Within MS-PBEl, SbRhF6 [R-3] is found to have an E_form of -1.8 eV per atom.

Within r²SCAN, HgPb2STe2 [I4/mmm] (under 4.5 GPa pressure) is found to have a density of states within about 0.2 eV of the Fermi energy of 0.084 states/eV per atom.

Within v2-sregTM, CsCl-type MnNi is found to have a total magnetic moment per atom of 2.2 μ_B/atom.

SnRaH6 [R-3] was studied in r²SCAN, where its E_form equals -0.1 eV per atom.

Within PBEsol+SOC, PdCr2Te6 [P-31m] (under 2 GPa pressure) is found to have a total magnetic moment per atom of 0.6 μ_B/atom.

TaFePd4 [Cmmm] was studied in GGA-PBEsol, where its density of states within about 0.4 eV of the Fermi energy equals 0.691 states/eV per atom and its highest spin magnetic moment among all atomic sites equals 2.341 μB.

Within PBEsol+DMFT, calcium manganate [Cmcm] is found to have a largest paramagnetic-state d-shell local moment at long times of 2.864 μB and an instantaneous d-shell moment (maximum over sites) of 3.071 μB.

Within HSE06+D3, CI3F3Ge [C2/m] is found to have a calculated direct band gap of 3.323 eV.

Within r2SCAN+D3(BJ), HgB2C8N8 [P-3m1] (under 0.5 GPa pressure) is found to have a CBM effective mass of 1.25 m₀.

Within PET-MAD-S 1.6 (machine-learned potential), Be4HgS3Se2 [Imm2] is found to have a bulk modulus of 79 GPa.

Ni3Pt3TiHf [Fmmm] (under 1.5 GPa pressure) was studied in r²SCAN, where its d_max from Ni to its first coordination shell equals 2.757 Å and its relative change in volume ΔV/V_0 equals -0.640 %.

Experimentally, Ni3Co (alloy, Fm-3m) has an ordered moment of 1.9 μB (for Co, neutron diffuse scattering). Within GGA-PBEsol, Ni3Co [I4/mmm] is found to have an elastic tensor component C13 of 183.9 GPa, an elastic tensor component C33 of 329.4 GPa, an elastic tensor component C44 of 159.2 GPa, a highest spin magnetic moment among all atomic sites of 1.728 μB, a Poisson's ratio (Hill) of 0.286 and a longitudinal acoustic velocity (polycrystalline average) of 6.422 km s⁻¹.